Calculated properties

Mg2SO [P4/mmm, no. 123], +1% biaxial strain in the (001) plane by GGA-PBEsol -> lowest zone-centre optic mode frequency (negative when imaginary) -197.3 cm^-1, relative permittivity ε_r (electronic contribution, averaged over directions) 4.581
ZnCdCl4, 2D form by HSE06@PBE -> valence band maximum below the vacuum level 8.87 eV
yttrium oxide (Y2O3) [Pccn, no. 56] by r²SCAN -> V/N 14.7 Å^3/atom [measured: Y2O3 (Ia-3): volume = 15.07 Å³/atom (298 K, diffraction)]
ZrAl2PbO6 [I-42m, no. 121] by GGA-PBE -> harmonic average of the effective mass of holes over crystal directions 0.798 m0